Calculated properties

Task: estimate the r2SCAN result for 3R-niobium(IV) sulfide (remark: the magnetic order is undecided).
Answer: maximum local moment m<sub>max</sub> 0.46 Bohr magnetons, volume magnetization μ<sub>0M</sub> 0.16 T, abs(P(E<sub>F</sub>)) 74 % and energy advantage of parallel spin alignment over the best alternative arrangement 2 meV per magnetic atom

Q: What does HSE06 give for PbBrCl<sub>3</sub> (space group P2<sub>1</sub>/m)?
A: The calculated minimum direct band gap is 2.98 eV.

Q: What does r2SCAN+rVV10, from the Fermi surface give for PdPtSe4 (space group C2/m)?
A: The average Drude plasma frequency is 3.01 eV.

Q: What does a learned potential, at 300 K with vibrations, on a structure that the potential relaxed and DFT didn't give for NaLiTe (space group P4/nmm)?
A: The mean atomic volume at T = 300 K from a machine-learned force field with lattice vibrations is 25.16 Å3/atom.
In experiments on NaLiTe (Pnma), the volume is 25.07 Å³/atom (diffraction).